First-principles data

VW₂N₃ (R32), ordered, space group R32, 58% unlike pairs / PET-OMAD-S (machine-learned potential) / bulk modulus 350 GPa
ordered AlTe₀.₅Se₀.₂₅S₀.₂₅ (P3m1) / PET-OMAD-S+D3(BJ) (machine-learned potential) / bulk modulus 35 GPa
CuGaSTe (Amm2) / PET-MAD-S 1.6 (machine-learned potential) / bulk modulus 61 GPa
ordered Ca₀.₅Sr₀.₅HfO₃ (Pmm2) / MACE-MPA-0 (machine-learned potential) / bulk modulus 138 GPa
BAlAsSb (R3m) / SevenNet-l3i5 (machine-learned potential) / bulk modulus 67 GPa
hexagonal close-packed zinc metal / CHGNet 0.3.0 (machine-learned potential) / bulk modulus 62 GPa [lab value: bulk modulus = 72 GPa (293 K)]
rutile germanium(IV) oxide (P4₂/mnm), at 5 GPa / PET-OMat-S (machine-learned potential) / bulk modulus 231 GPa [lab value: GeO2 (rutile type, P42/mnm): bulk modulus = 265 GPa (K' fixed at 4, high-pressure X-ray diffraction)]
ordered Sn₀.₅Ge₀.₂₅Si₀.₂₅O₂ (P2/m) / r²SCAN+D3(BJ) / bulk modulus 248 GPa
Fe9Ga2Si (I4/mmm) / PET-OMat-S (machine-learned potential) / bulk modulus 128 GPa
Co₂Cu₃Al₂ (R3m) / EAM (force field) / bulk modulus 84 GPa
SiGe11 (P3m1) / DFT-PBEsol / bulk modulus 69 GPa
K₂AgInCl₆ (Fm3̄m) / DFT-PBE / bulk modulus 27 GPa
gamma-Ge3N4 (Fd-3m) / DFT-PBE / bulk modulus 212 GPa [lab value: bulk modulus = 296 GPa (γ)]
K₂MgSnF₆ (C2/m) / DFT-PBE / bulk modulus 41 GPa
beta-trisilicon tetranitride, P63/m starting geometry / SevenNet-l3i5 (machine-learned potential) / bulk modulus 228 GPa [lab value: bulk modulus = 259 GPa (single crystal, from elastic constants measured by Brillouin scattering)]
TiTa₂Nb₂Ru₅ (P4/mmm) / PET-MAD-S 1.6 (machine-learned potential) / bulk modulus 180 GPa
Ir2RuPtSi8 (Pmm2) / PET-OMat-S (machine-learned potential) / bulk modulus 175 GPa
ordered AlSe₀.₂₅S₀.₇₅ (P3m1) / PBE+D3(BJ) / bulk modulus 34 GPa
rock-salt tin monophosphide (Fm3̄m) / PET-OMat-S (machine-learned potential) / bulk modulus 66 GPa
2H-Si₀.₅Ge₀.₅ / r²SCAN+rVV10 / bulk modulus 86 GPa
ordered Mg₀.₅Cd₀.₅In₂O₄ (F4̄3m) / SevenNet-l3i5 (machine-learned potential) / bulk modulus 134 GPa
AlB₄P₅ (Cm) / PET-OMat-S (machine-learned potential) / bulk modulus 127 GPa
ordered In₀.₅Ga₀.₂₅Al₀.₂₅Sb (R3m) / DFT-PBEsol / bulk modulus 47 GPa
ScNaInHg (P4/nmm) / PET-OMat-S (machine-learned potential) / bulk modulus 45 GPa